DFT results

Crystal & Space group & Theory & Result & experiment \\
\hline
YRu2Si2 & No. 139 & a learned potential, quasi-harmonic to first order, on a structure that the potential relaxed and DFT didn't & αL (directional avg., 300 K, ML potential) 6.8 ppm/°C; average linear CTE (300–1000 K, MLIP) 7.4 ppm/°C; average Grüneisen parameter at 300 K from a machine-learning potential 1.47; thermal pressure coefficient at 300 K from a machine-learning potential 3.26 MPa/K; αa(300 K) from a machine-learned interatomic potential 5.1 ppm/°C; coefficient of thermal expansion in the b direction at 300 K calculated with a machine learning interatomic potential 5.1 ppm/°C & - \\
RbZnPO4 & No. 4 & r2SCAN+rVV10 & volume 14.9 Å3/atom & - \\
Ba5Ga & No. 189 & r2SCAN & density 4.20 g/cc; cohesive energy per atom 2.16 eV per atom; N(EF) 1.16 per eV per atom & - \\
cubic Na3SbSe4 & No. 217 & HSE06 & calculated band gap 1.93 eV & - \\
BaAu2S2 & No. 141 & r2SCAN+rVV10 & electron effective mass 0.42 m₀ & - \\
BaNb2O6 & No. 147 & r2SCAN & volume 15.7 Å3/atom & BaNb2O6 (P21/c): volume 13.86 Å³/atom (diffraction) \\
HfTiSi & P4/nmm & r2SCAN & calculated band gap 0.00 eV & - \\
LiCo2AlO4 & No. 65 & r2SCAN+U & formation energy per atom -2.12 eV per atom & - \\
Zr5Si3S & No. 193 & PBEsol & min. plasma freq. over all directions 2.37 eV; ħω_p (largest principal component) 3.28 eV; plasma frequency for light polarized along a 2.37 eV; unscreened plasma frequency along b 2.37 eV; c-axis plasma energy ħω_p 3.28 eV; root mean square Fermi velocity 3.85 10⁵ m/s & - \\
Tc & No. 164 & r2SCAN+rVV10 & formation energy per atom 0.03 eV per atom & - \\
RaPoO3 & No. 161 & HSE06 & calculated band gap 3.02 eV & - \\
ZnIn2Ga2O7 & P63/mmc & r2SCAN+rVV10 & formation energy per atom -1.82 eV per atom & - \\
HfSb2 & No. 140 & PBEsol & logarithmic average phonon frequency ω_log 11.6 meV; twice the first moment of the Eliashberg function α²F(ω) 28 meV² & - \\
ZrIrGe & No. 62 & r2SCAN & root mean square Fermi velocity 3.08 10⁵ m/s; maximum-to-minimum plasma frequency ratio 1.33 & - \\
Eu3Rh8B6 & Fmmm & PBEsol, quasi-harmonic to first order & mean linear CTE (300–1000 K, PBEsol) 8.9 ppm/°C; αL (directional mean, 300 K, PBEsol) 7.8 ppm/°C; average Grüneisen parameter at 300 K (PBEsol) 1.64; thermal pressure coefficient αK_T at 300 K (PBEsol) 4.34 MPa/K & - \\
LiN3 & No. 191 & r2SCAN & volume 14.4 Å3/atom & - \\